Calculated properties

- LuPd2Si (space group Pnma): DFT-PBEsol volume 16.5 Å³/atom
- Ta4CoIr3Ge4 (space group Pm, No. 6): DFT-PBEsol volume 14.9 Å³/atom
- ordered HfSSe0.5Te0.5 (space group Pm, No. 6): r2SCAN+D3(BJ) volume 25.4 Å³/atom
- Bi2AsTe (space group R-3m): DFT-PBEsol volume 29.2 Å³/atom
- ordered Hf0.5Ti0.5Ir2Zn (space group I-4m2, No. 119): DFT (r2SCAN) volume 14.8 Å³/atom
- TaNbO5 (space group Cm): DFT (r2SCAN) (remark: doubtful: it relaxed to a cell whose proportions differ from the given one's by over 8%) volume 17.3 Å³/atom
- GdOs2 (space group P63/mmc): DFT (r2SCAN) volume 18.1 Å³/atom; vs experiment: volume 18.05 Å³/atom (diffraction)
- Bi5Sb7 (space group Cm, No. 8): MACE-MPA-0 (machine-learned potential) volume 34.4 Å³/atom